Experiment gives Sr3Ga2N4 (Pnna) a density of 5.204 g/cm³ (orthorhombic, X-ray density).
Q: What does HSE give for Sr3Ga2N4 (Pnna)?
A: The computed minimum direct energy gap is 2.78 eV, the calculated density is 5.25 g/cm3 and the formation energy ΔEcp relative to the most competing phases is -12 meV/atom.

Q: What does r²SCAN give for MnBe4Zn (F-43m)?
A: The net magnetization is 0.5 μ_B/atom.

Q: What does r²SCAN give for YPt2Sn (P6_3/mmc)?
A: The −ΔE_rxn for N2 uptake is 2.71 eV per molecule and the N2 mass uptake (step 1) is 1.6 %.

Q: What does r2SCAN+U give for Na2CuFeO4 (P2/m)?
A: The maximum on-site magnetic moment is 4.01 μ_B, the Js is 0.00 T and the energy advantage of parallel spin alignment over the best alternative arrangement is -2 meV per magnetic atom.

Task: estimate the r2SCAN+D4 result for TaSiTeI7 (C2/m).
Answer: mean atomic volume 40 Å3/atom

Q: What does r²SCAN give for Cu2WO6 (P4_2/mnm)?
A: The net magnetization is 0.0 μ_B/atom.

Task: estimate the r²SCAN result for NiAlSi (P4/nmm).
Answer: calculated density 4.56 g/cm3, atomisation energy per atom 4.78 eV per atom and density of states at the Fermi level 0.31 per eV per atom

Q: What does r²SCAN give for KNaSi2O5 (P2_1)?
A: The net magnetization is 0.0 μ_B/atom.

Q: What does r²SCAN give for SrLaAl4 (F-43m)?
A: The net magnetization is 0.0 μ_B/atom.

Task: estimate the r²SCAN result for Na7Ca4Bi5 (I-4).
Answer: net magnetization 0.0 μ_B/atom

Task: estimate the r2SCAN+rVV10 result for Na2CuZr2S5 (R3m).
Answer: mean atomic volume 20 Å3/atom

Task: estimate the r²SCAN result for K3SbSe4 (potassium tetraselenoantimonate) (R3c).
Answer: net magnetization 0.0 μ_B/atom

Q: What does a study of an altermagnet's splitting in HSE06 (with r2SCAN+U's k-mesh correction) give for FeCrO(PO4) (C2/c)?
A: The mean AM spin splitting at the HSE06 level is 0.077 eV.

In the lab, Sb2OS2 (P-1) shows a volume of 21.36 Å³/atom (diffraction).
Q: What does r2SCAN+D4 give for Sb2OS2 (antimony oxysulfide) (Pccn)?
A: The mean atomic volume is 25 Å3/atom.

Q: What does HSEsol give for ThSbSe (P4/nmm)?
A: The net magnetization is 0.0 μ_B/atom.

Task: estimate the r²SCAN result for Cs2MnRhH6 (C2/m).
Answer: mean atomic volume 18 Å3/atom

Q: What does r2SCAN+rVV10 give for RhSCl (P2/m)?
A: The mean atomic volume is 19 Å3/atom.

Task: estimate the r²SCAN result for Y2PtGe6 (Cm).
Answer: calculated density 7.33 g/cm3, formation energy ΔEcp relative to the most competing phases 84 meV/atom, atomisation energy per atom 4.71 eV per atom and density of states at the Fermi level 0.22 per eV per atom

Task: estimate the r²SCAN result for Hf2Ge2TeSe (P4/nmm).
Answer: net magnetization 0.0 μ_B/atom

Task: estimate the r²SCAN result for RbBaBr3 (Pnma).
Answer: net magnetization 0.0 μ_B/atom

Task: estimate the GGA-PBE result for Nb3W (Pm-3n).
Answer: calculated density 10.73 g/cm3, atomisation energy per atom 7.27 eV per atom and density of states at the Fermi level 1.32 per eV per atom

Task: estimate the r²SCAN result for SrBe2F6 (C2).
Answer: computed VBM–CBM gap 8.3 eV

Task: estimate the LDA result for C15 ThRu2.
Answer: net magnetization 0.0 μ_B/atom

Q: What does r2SCAN+U give for VF2 (vanadium difluoride) (P2_12_12) (remark: the magnetic order is undecided)?
A: The maximum on-site magnetic moment is 2.29 μ_B, the Js is 0.00 T and the energy advantage of parallel spin alignment over the best alternative arrangement is -29 meV per magnetic atom.